Formula	Symmetry	System	Functional	Remark	Result	lab value
V$_{2}$CrTa$_{3}$C$_{6}$	C2/m, #12	+2.4% biaxial strain in the (100) plane, other dimensions held	DFT-PBEsol	-	DOS within ~0.4 eV of E$_{F}$ 0.484 states/eV per atom; spin polarization near E$_{F}$ 10.97 %; largest local magnetic moment (spin contribution) 1.684 μ_B; half-trace of the in-plane stress tensor (compression negative) 16.45 GPa	-
Ag$_{3}$AsSe$_{3}$	R3c, #161	+0.75% biaxial strain in the (0001) plane	PET-OMat-S+D3(BJ) (machine-learned potential)	-	V/N 22.2 Å³/atom	unstrained Ag3AsSe3 (R3c): volume 23.06 Å³/atom (diffraction)
cubic caesium lead chloride	-	-	AM05	doubtful: it includes the strain energy of another functional's geometry	formation energy per atom -1.49 eV atom⁻¹	-
HgTiNSb	P3m1, #156	-	DFT-PBE	doubtful	DOS within ~0.2 eV of E$_{F}$ 0.133 states/eV per atom	-
Ge$_{3}$SiO$_{8}$	C2/m, #12	-2.4% uniaxial strain along [001], other dimensions held	DFT (r2SCAN)	-	electron band mass 0.33 mₑ	-
plumbous bromide	Cmce, #64	-	hybrid DFT (HSE06)	-	calculated E$_{gap}$ 3.21 eV	PbBr2 (Pnma): band gap 4.1 eV (8 K, two-photon excitation spectroscopy)
MgZr$_{2}$TiBi$_{2}$	Immm, #71	-	DFT (LDA)	-	DOS within ~0.2 eV of E$_{F}$ 0.679 states/eV per atom	-
Al$_{4}$N$_{3}$F$_{3}$	C2, #5	+2% biaxial strain in the (001) plane	HSE06@PBE	-	calculated E$_{gap}$ 4.12 eV	-
TiVAl$_{2}$	Pmmm, #47	on the lattice of TiVSi2	DFT-PBEsol	-	calculated E$_{gap}$ 0.00 eV	-
InBN$_{2}$	P3m1, #156	on the lattice of GaBN2	DFT (LDA)	-	reciprocal of the direction-averaged inverse hole effective mass 0.675 mₑ	-
Zr3TiN4	R-3m	+3.6% shear strain between [1-100] and [0001]	PET-OMat-S (machine-learned potential)	-	E$_{strain}$ 7.381 meV/atom; τ$_{shear}$ 5.657 GPa	-
cubic perovskite potassium trifluoronickelate	-	+3% biaxial strain in the (001) plane, other dimensions held	SevenNet-l3i5 (machine-learned potential)	-	max. Γ phonon freq. (computed cell) 459.4 1/cm; E$_{strain}$ 13.07 meV/atom; half-trace of the in-plane stress tensor (compression negative) 4.808 GPa	-
Li2BiSbS4	Pmma	at 1.5 GPa	DFT (r2SCAN)	doubtful	shortest bond length from S to its first coordination sphere 2.661 Å; longest S–X distance (X = first-shell neighbor) 2.853 Å	-
HfZrSi$_{4}$	Pmma, #51	+0.5% biaxial strain in the (010) plane	DFT-PBEsol	-	DOS within ~0.4 eV of E$_{F}$ 0.251 states/eV per atom	-
GeSiN$_{2}$O	P2$_{1}$, #4	-0.75% biaxial strain in the (100) plane	GW (G₀W₀@PBEsol)	-	calculated E$_{gap}$ 5.79 eV	-
Ti$_{2}$Nb$_{4}$C$_{3}$	P-3m1, #164	-	DFT-PBE	-	calculated E$_{gap}$ 0.00 eV	-
SrBaH4	P4/mmm	-	hybrid DFT (HSE06)	-	calculated E$_{gap}$ 1.62 eV	-
Sc$_{2}$GaN$_{3}$	Immm, #71	-	PET-OMat-S (machine-learned potential)	-	V/N 11.0 Å³/atom	-
B$_{2}$AsSb	P3m1, #156	-	r2SCAN+rVV10	-	lowest zone-centre optic mode frequency (negative when imaginary) 110.6 1/cm	-
NbW3CrN5	P3m1	-1.5% biaxial strain in the (0001) plane	DFT-PBE	-	calculated E$_{gap}$ 0.00 eV	-
Y$_{2}$C$_{2}$IBr	-	isolated sheet	DFT-PBEsol	-	DOS within ~0.2 eV of E$_{F}$ 0.302 states/eV per atom	-
Cr3AlN	Pm-3m	on the lattice of Cr3GaN	DFT (LDA)	-	K$_{0}$ 281 GPa	-
TiSSe	P-6m2, #187	P-6m2 order with 0% unlike pairs	PBE+D3(BJ)	-	lattice parameter a 3.380 Å; lattice parameter c 11.86 Å; ρ 4.497 g/cm^3; avg. NN distance r$_{NN}$ 2.494 Å	-
Hf$_{3}$Te$_{4}$	R-3m, #166	+1.5% biaxial strain in the (0001) plane	PBE+D3(BJ)	-	lattice parameter a 3.799 Å; lattice parameter c 46.19 Å; ρ 9.027 g/cm^3; avg. NN distance r$_{NN}$ 2.846 Å; shortest bond length from Hf to its first coordination sphere 2.837 Å; longest Hf–X distance (X = first-shell neighbor) 3.197 Å	-